Calculated properties

When an isolated sheet of molybdenum trioxide is calculated with SCAN, the ionization energy is 8.90 eV.
We ran vdW-DF2 on the (10-10) wurtzite cadmium sulfide surface (P6₃mc, No. 186) (18.1 Å film) and found that its ionization energy is 6.20 eV. In the lab, CdS (P63mc) shows an ionisation energy of 7.26 eV (photoemission).
When the (110) PtNa₂H₆ surface (Fm-3m, No. 225) (7.7 Å film) is calculated with HSE06@PBE, the ionization energy is 6.93 eV.
We ran LAK on the (100) ordered In₀.₅Al₀.₅N surface (Pna2₁, No. 33) (8.6 Å film) and found that its ionization energy is 5.43 eV.
When the (11-20) wurtzite magnesium selenide surface (6.3 Å film) is calculated with r2SCAN meta-GGA, the ionization energy is 6.30 eV.
When an isolated sheet of ordered Bi₂S₁.₅Se₁.₅ (C2/m, No. 12) (2 layers) is calculated with PBE+D3(BJ), the ionization energy is 5.70 eV.
When the (10-10) wurtzite gallium arsenide surface (P6₃mc, No. 186) (10.5 Å film) is calculated with DFT-LDA, the ionization energy is 5.05 eV. In experiments on GaAs (F-43m), the ionisation energy is 5.47 eV (vacuum-cleaved surface).
When an isolated sheet of ordered GeS₀.₅Se₀.₅ (P2₁/m, No. 11) (4 layers) is calculated with rev-vdW-DF2, the ionization energy is 4.88 eV. As measured, GeS0.5Se0.5 (alloy, Pnma) has an ionisation energy of 5.6 eV (XPS).
When the (110) cubic sodium bismuthide surface (10.8 Å film) is calculated with r2SCAN meta-GGA, the ionization energy is 3.32 eV.
We ran WC on the (0001) surface of InGaO3 (R-3) (4.8 Å film) and found that its ionization energy is 5.31 eV.
When a sheet of ReSSe (P-1) (1 layer) is calculated with HSE06@PBE, the ionization energy is 5.61 eV.
We ran HSE06 hybrid DFT on the (100) hafnium silicate surface (P-42₁m, No. 113) (6.7 Å film) and found that its ionization energy is 8.97 eV.